First-principles data

We ran SCAN on monoclinic ZrLi2O3 (C2/c, monoclinic) and found that its volume per atom is 10.1 Å^3/atom.

When tetragonal YNaTe4O10 (P42/nbc, tetragonal) is calculated with r2SCAN0, the computed E_g is 5.68 eV.

We ran GGA-PBE on Magnéli phase Ti4O7 and found that its unit-cell parameter a is 5.625 angstrom, its lattice parameter b is 6.947 angstrom, its c-axis length is 7.170 angstrom, its lattice angle α is 64.19 degrees, its unit cell parameter beta is 71.05 degrees and its angle between the a and b axes is 75.07 degrees. When Ti4O7 (P-1) is measured, a = 5.593 Å (X-ray diffraction, on the paper's own axes).

We ran r2SCAN+D4 on bcc Cs and found that its bulk modulus B_0 is 2 GPa. Experiment gives Cs (Im-3m) a bulk modulus of 2.1 GPa (bcc).

We ran OFR2 on IrS2 (Pnma) and found that its formation energy is -0.49 eV/atom. In the lab, it shows a formation enthalpy of -144.8 kJ/mol (298 K).

When B1 AgCl is calculated with HSE, the computed direct band gap is 4.42 eV. In experiments on AgCl (Fm-3m), the smallest direct gap is 5.15 eV.

When zircon-type CrYO4 is calculated with rVV10, the spin moment at the Cr site is 0.74 Bohr magnetons.

We ran AM05 on cubic Laves phase Al2La and found that its shear modulus of a randomly oriented polycrystal is 49.8 GPa, its isotropic Young's modulus is 122 GPa, its Poisson coefficient ν in the isotropic approximation is 0.221, its stiffness matrix element C11 is 151 GPa, its stiffness matrix element C12 is 33.8 GPa and its stiffness matrix element C13 is 33.8 GPa. Experimentally, Al2La (Fd-3m) has a C11 of 144 GPa.

When K2ZnSn2Se6 (P4/ncc) is calculated with GGA-PBE, the computed direct band gap is 1.58 eV.

We ran r2SCANh on BaDy2CuO5 (Pnma) (remark: 4f levels left out) and found that its computed direct band gap is 3.00 eV.

When orthorhombic Cr2SiO4 (Fddd, orthorhombic) is calculated with r2SCAN+rVV10, the unit-cell parameter a is 5.677 angstrom, the lattice parameter b is 9.515 angstrom and the c-axis length is 11.102 angstrom. When it is measured, a = 5.701, b = 9.585, c = 11.165 Å (diffraction, on the paper's own axes).

When triclinic MnCu6La4S10 (P-1, triclinic) is calculated with MS2, the spin moment at the Mn site is 4.28 Bohr magnetons.